DFT results

Compound	Space group	System	Method	Remark	Result	measured
Y2O3	P-421c	(001) surface plane, 8.8 Å film	GGA-PBEsol	-	γ_surf 1.31 J m⁻²	Y2O3 (cubic, Ia-3): mean surface energy 1.66 J/m² (surface enthalpy)
IrPtSi2	-	(100) film, about 7 Å thick (on the ordered crystal's own axes), with Ru for the outermost Ir	r2SCAN meta-GGA	-	work function 4.82 eV	-
cubic BaF2	Fm-3m	(111) surface, 3.6 Å film	HSE06 hybrid DFT	-	EA 1.25 eV	-
MoSeTe	P-3m1	-	DFT-LDA	-	electron effective mass m* 0.58 mₑ	-
Y2AsPO8	I-4m2	-	GGA-PBE	-	heat of formation -2.72 eV atom⁻¹	-
ordered Hf0.5Ti0.5O2	P-421m	(100) surface plane, 7.1 Å film	GGA-PBE	-	calculated bandgap 2.58 eV	Hf0.5Ti0.5O2 (orthorhombic, Pbcn): optical gap 3.42 eV (film, annealed, indirect allowed transition, XPS Hf:Ti 0.38:0.62, optical absorption)
ordered InP0.6As0.2Sb0.2	R3m	-	PET-MAD-S 1.6 (machine-learned potential)	-	elastic stiffness c44 23.30 GPa	-
SnSSe	C2/m	atomically thin sheet, 2 layers	HSE06@PBE	-	calculated bandgap 1.48 eV	SnSSe (alloy, P-3m1): band gap 1.59 eV (nanostructure, diffuse reflectance)
TeSe3	P3121	-	r2SCAN+D3(BJ)-ATM	doubtful: it relaxed to a cell whose proportions differ from the given one's by over 8%	mean atomic volume 29.5 A^3/atom	-
ordered Ba0.5Sr0.5TiO3	Amm2	fluorine at the oxygen position (site 2 of 4), 8.33% F	GGA-PBEsol	doubtful	total magnetic moment per cell 0.249 Bohr magnetons; largest single-site spin moment (m_max) 0.053 Bohr magnetons	-
Na3BS3	C2/c	-	r2SCAN+D3(BJ)	-	heat of formation -1.20 eV atom⁻¹	-
Li2VAlO4	P2/m	neutral vacancy on the vanadium sublattice, 32-atom cell	GGA-PBE	-	mean outward relaxation of the nearest neighbours around the defect 0.139 Å; maximum host-atom displacement 0.187 Å	-
Ta2VCN2	Amm2	(010) surface, 9.0 Å film	MACE-MPA-0 (machine-learned potential)	-	γ_surf 2.65 J m⁻²	-
Ag	Im-3m	-	GGA-PBEsol	-	elastic stiffness c11 110.4 GPa; elastic stiffness c12 120.8 GPa; elastic stiffness c44 68.67 GPa; highest phonon frequency at q = 0 for the cell used in the calculation 167.5 cm-1	-
SC16 GaAs	Pa-3	(001) surface plane, 3.5 Å film	GGA-PBE	-	ionization potential 5.49 eV	GaAs (F-43m): ionisation energy 5.4 eV ((001) face, c(2x8) reconstruction, corrected value, ultraviolet photoemission)
ordered AlP0.75As0.25	R3m	sulfur at the phosphorus position (site 2 of 3), 1 in 12	PBE+D4	doubtful: it includes the strain energy of another functional's geometry	energy of substitution 0.14 eV	-
Fe2As	P4/nmm	-	r2SCAN meta-GGA	doubtful: it includes the strain energy of another functional's geometry	heat of formation 0.06 eV atom⁻¹	-
Ge6SiC	P3m1	(11-20) surface plane, 7.6 Å film	GGA-PBEsol	-	mean nearest-neighbor separation 2.233 Å; slab thickness between the outermost nuclei 6.963 Å; separation of the closest pair of atoms 1.882 Å	-
CdZn5S4Te2	Cm	-	Stillinger-Weber (force field)	-	mean atomic volume 23.5 A^3/atom	-
corundum-type Ti2O3	R-3c	-	GGA-PBE	doubtful	DOS within ~0.2 eV of EF 0.443 states/eV per atom	-
BiSb3Se3Te3	Cm	sheet, 1 layer	PBEsol+D3	doubtful	EA 4.71 eV	-
Mg3SSeTe	Imm2	Cl substituting for S, 1 in 5	r2SCAN meta-GGA	-	unit cell dimension a 4.303 Å; b lattice parameter 4.311 Å; unit cell dimension c 17.86 Å; ⟨dNN⟩ (dopant site, 4-fold coordination) 2.690 Å; relative variation of the volume per atom 1.714 %	-
ferroelectric orthorhombic HfO2	-	(100) surface plane, 10.5 Å film	GGA-PBEsol	-	ionization potential 7.08 eV	-
InGaS2	Pmn21	(100) surface, 9.4 Å film	r2SCAN meta-GGA	-	ionization potential 5.88 eV	-
Zr2CN	P-3m1	(10-10) surface plane, 5.6 Å film	GGA-PBE	-	γ_surf 2.26 J m⁻²	-
scheelite-type BaWO4	I41/a	Sr substituting for Ba, 1 in 4	GGA-PBE	-	energy of substitution 0.07 eV	-
SnPbZrTiO6	R3m	-	r2SCAN+rVV10	doubtful: the cell and its end members may not have kept one structure	mixing enthalpy with respect to R3m Pb2ZrTiO6 and R3m Sn2ZrTiO6 6.216 meV/atom	-
MnVP2	Pmn21	(010) surface plane, 15.8 Å film	GGA-PBEsol	doubtful	mean nearest-neighbor separation 2.301 Å; slab thickness between the outermost nuclei 14.81 Å; separation of the closest pair of atoms 2.285 Å	-
ordered Sn0.5Ge0.5F2	P21	atomically thin sheet, 2 layers	rVV10	-	mean nearest-neighbor separation 2.018 Å; distance between the outermost atomic planes 14.74 Å; average interlayer spacing 7.901 Å	-
ZrN	-	(10-10) film, about 8 Å thick, with Ti for the outermost Zr	GGA-PBEsol	-	work function 2.63 eV	-
NaCrS2	P-3m1	(11-20) surface plane, 5.3 Å film	GGA-PBEsol	-	work function 4.07 eV	-
BN	P-6m2	Si substituting for N (site 2 of 2), 1 in 18	r2SCAN+rVV10	-	calculated maximum bandgap in the neighbourhood of the Fermi energy 2.206 eV; calculated energy gap between occupied and unoccupied states 0.989 eV	undoped BN (P-6m2): optical gap 6.04 eV (deep-UV cryogenic micro-photoluminescence of the exciton)